HSE06 run on ThOSe (space group P4/nmm, No. 129) finished: calculated least direct gap = 1.54 eV; vs expt.: band gap 1.65 eV (single crystal, single-crystal optical absorption)
HSEsol run on CsCl-type CsBr finished: calculated least direct gap = 5.63 eV; vs expt.: band gap 7.3 eV (CsCl type, mostly low-temperature values)
OFR2 run on cubic Hf₃N₄ finished: bulk modulus = 251 GPa; vs expt.: bulk modulus 227 GPa (cubic (c-Hf3N4))
HSE06 run on CsSnI₃ (space group Pnma, No. 62) (remark: it relaxed far from the starting structure) finished: volume = 48.0 Å³/atom; vs expt.: volume 43.59 Å³/atom (300 K, diffraction)
PBE0 run on monoclinic Ga₂S₃ (remark: the highest of several in any direction) finished: LO phonon at Γ = 439 cm⁻¹; vs expt.: Ga2S3 (γ, F-43m): zone-centre LO phonon 10.8 THz, or 360 cm⁻¹ (298 K, infrared reflectivity)
PBE run on A15 Cr₃Ir finished: spin moment of Cr = 1.04 μB
r²SCAN+D4 run on B2 CoAl (space group Pm3̄m, No. 221) finished: formation energy = -0.56 eV/atom; vs expt.: formation enthalpy -26 kcal/mol (298 K)
HSE06+D3 run on Pb₂MnO₄ (space group P4̄2₁c, No. 114) finished: calculated band gap = 2.65 eV